- CdHg$_4$SeTe$_4$ (space group R3m, #160), +3% biaxial strain in the (11-20) plane: SevenNet-l3i5 (machine-learned potential) mean atomic volume 36.8 Å³/atom
- SnI$_2$ (space group P3m1, #156), +2.25% shear strain between [0001] and [1-100]: r²SCAN+rVV10 avg. NN distance r$_{NN}$ 3.179 Å, min. I–1NN distance 3.176 Å, largest I–ligand distance in the first coordination shell 3.192 Å
- Au4BC (space group P4/mmm): vdW-DF-cx electronic DOS in a window of about ±0.2 eV centered on the Fermi energy 0.551 states/eV per atom
- Hg$_3$SeTe$_2$ (space group Imm2, #44): MS2 (remark: doubtful: it includes the strain energy of another functional's geometry) heat of formation -0.16 eV/atom
- SnO$_2$ (space group I4/m, #87), on the lattice of PbO2: r2SCAN (remark: without LO-TO splitting) top zone-centre optical mode 607 cm^-1; vs experimental value: unstrained SnO2 (rutile, P42/mnm): highest zone-centre phonon 776 cm⁻¹ (single crystal, B2g, Raman)
- KHCl$_2$ (space group R-3m, #166): DD-r²SCANH+SOC calculated band-gap energy 9.21 eV
- MoPt$_2$ (space group Immm, #71), -2% uniaxial strain along [010]: PET-OMAD-S (machine-learned potential) E(ε) − E(0) 4.519 meV per atom, uniaxial tensile stress (negative in compression) -4.899 GPa
- CaLaPdZn$_2$ (space group Imm2, #44): PBEsol B$_0$ 62 GPa
- Sr$_4$N$_2$HI (space group R-3m, #166): PBEsol elastic constant C$_{33}$ 69.66 GPa, elastic constant C$_{44}$ 25.72 GPa, ν$_H$ 0.230, v$_L$ (polycrystal) 4.261 km s⁻¹, transverse elastic wave velocity in the polycrystal 2.524 km s⁻¹, elastic Debye temperature θ$_D$ 294.5 K
- ZnAlPSe (space group R3m): LDA mean atomic volume 20.8 Å³/atom
- Mg3AuN (space group Pm-3m): PET-OMAD-S (machine-learned potential) B$_0$ 86 GPa
- BaGe2Si2 (space group P-3m1): LDA heat of formation -0.21 eV/atom
- ordered Ba$_{0.375}$Sr$_{0.625}$Pb$_2$ (space group Pm, #6): PBEsol heat of formation -0.44 eV/atom
- Pb$_3$ZnS$_3$Se (space group P3m1, #156): r2SCAN crystal density 5.798 g/cm³, avg. NN distance r$_{NN}$ 2.623 Å, unit-cell parameter a 3.974 Å, cell length c 18.06 Å, mean distance between the lead site and the 4 closest atoms 2.934 Å
- thortveitite (Sc$_2$Si$_2$O$_7$), +0.5% uniaxial strain along [001]: r2SCAN mean atomic volume 11.5 Å³/atom; vs experimental value: unstrained Sc2Si2O7 (C2/m): volume 11.47 Å³/atom (diffraction)
- V2Pd (space group Fmmm): PET-OMat-S (machine-learned potential) Voigt–Reuss–Hill shear modulus 54.96 GPa, polycrystalline Young's modulus (Hill) 149.8 GPa, energy relative to the P4/nmm phase 22.70 meV per atom, ν$_H$ 0.363, v$_L$ (polycrystal) 5.576 km s⁻¹, transverse elastic wave velocity in the polycrystal 2.584 km s⁻¹
- NiCu2In4 (space group R-3m): r²SCAN+rVV10 mean atomic volume 18.9 Å³/atom
- ErAuCu$_4$ (space group F-43m, #216), -2.4% biaxial strain in the (001) plane: HSE06 electronic DOS in a window of about ±0.2 eV centered on the Fermi energy 0.379 states/eV per atom, spin polarisation near the Fermi level -7.13 %, largest single-site spin moment (m$_{max}$) 3.031 Bohr magnetons
- PtCuPSe$_2$ (space group Cmc2$_1$, #36), on the lattice of PtCuPS2: PBEsol electronic DOS in a window of about ±0.2 eV centered on the Fermi energy 0.073 states/eV per atom
- MoPAs (space group Cmc2$_1$, #36), -2.25% biaxial strain in the (001) plane: BEEF-vdW calculated band-gap energy 0.00 eV
- Cd$_2$Mg$_2$SeS$_3$ (space group C2, #5): r2SCAN hole eff. mass (directional harmonic avg.) 0.540 m_0
- Nb$_2$Ni (space group I4/mcm, #140): MACE-MPA-0 (machine-learned potential) mean atomic volume 16.0 Å³/atom
- TaVMoRu (space group P4mm), +0.5% biaxial strain in the (100) plane: r²SCAN+SOC electronic DOS in a window of about ±0.2 eV centered on the Fermi energy 0.378 states/eV per atom, mean Fermi speed 3.852 10⁵ m/s, E(ε) − E(0) 1.229 meV per atom, average in-plane normal stress (+ tensile, − compressive) 2.530 GPa
- rock-salt BaTe (space group Fm-3m): PBEsol0 calculated band-gap energy 2.84 eV